Computed values

| Crystal | Symmetry | Case | Theory | Remark | Result | experimental value |
|---|---|---|---|---|---|---|
| YAuPb | #216 | - | HSE06 with spin-orbit coupling | - | band gap by HSE06 with spin-orbit coupling 0.00 eV; inversion energy by HSE06 (negative if inverted) -0.30 eV | - |
| PbMgGe2O6 | #148 | - | r²SCAN+rVV10 | - | volume 12 Å³ per atom | - |
| LiPt2AlO6 | #12 | - | r²SCAN+rVV10 | - | density 7.82 g/cm³; energy above competing phases 107 meV/atom; cohesive energy 4.99 eV/atom | - |
| HfAsTe | #71 | - | r²SCAN | - | formation energy -0.9 eV per atom | - |
| CsKFe4O7 | #216 | - | r²SCAN | - | volume 15 Å³ per atom | - |
| Rb2NbOCl5 | #107 | - | r²SCANh | - | theoretical least direct gap 3.15 eV; density 3.04 g/cm³; energy above competing phases -3 meV/atom | - |
| NiB | Cmcm | - | GGA-PBE | - | volume 8 Å³ per atom | volume = 8.02 Å³/atom (diffraction) |
| BaLu2S4 | #38 | - | HSE | - | theoretical least direct gap 2.72 eV | - |
| La2Ir2In | #127 | - | r²SCAN | - | volume 24 Å³ per atom | - |
| VWN2 | #194 | without spin polarization | r²SCAN | - | volume 9 Å³ per atom | - |
| Ag2SiP2 | I-42d | - | GLLB-SC | - | theoretical band gap in GLLB-SC 0.52 eV | - |
| NaCuC2 | #123 | - | r²SCAN | - | electronic permittivity by r2SCAN 4.55 | - |
| KCuMoS4 | #82 | - | r²SCAN | - | net magnetic moment 0.0 μB per atom | - |
| SiH2Cl2 | #60 | - | r²SCAN+rVV10 | - | theoretical band gap 6.0 eV | - |
| Lu2AsS | #141 | - | r²SCAN | - | density 8.98 g/cm³; cohesive energy 5.54 eV/atom; states at Fermi level 0.28 per eV per atom | - |
| CrVN2 | #187 | - | GGA-PBE | - | density 6.53 g/cm³; energy above competing phases 27 meV/atom; cohesive energy 5.83 eV/atom; states at Fermi level 0.65 per eV per atom | - |
| HgV2O6 (mercury(II) metavanadate) | #139 | - | r²SCAN+U | - | density 2.33 g/cm³; energy above competing phases 92 meV/atom | - |
| Ba2GdMoO6 | #87 | - | r²SCAN | - | volume 15 Å³ per atom | - |
| SiPN | #6 | - | HSEsol | - | theoretical least direct gap 2.62 eV; density 2.92 g/cm³ | - |
| NaMnVO4 | Cmcm | - | r²SCAN+U | - | density 3.47 g/cm³; energy above competing phases 62 meV/atom | - |
| HfZrS6 | #6 | - | r²SCAN+D3 | - | density 4.66 g/cm³; energy above competing phases 0 meV/atom | - |
| BiSeI | P3m1 | - | HSE06+D3 | - | net magnetic moment 0.0 μB per atom | - |
| CsY2CuTe4 | #63 | - | r²SCAN | - | volume 33 Å³ per atom | - |
| KCoMn2O6 | #63 | - | r²SCAN+U | the magnetic order is undecided | largest atomic moment 2.66 μB; magnetisation 0.52 T; lead of parallel spins over the best other order 0.0 meV per magnetic atom | - |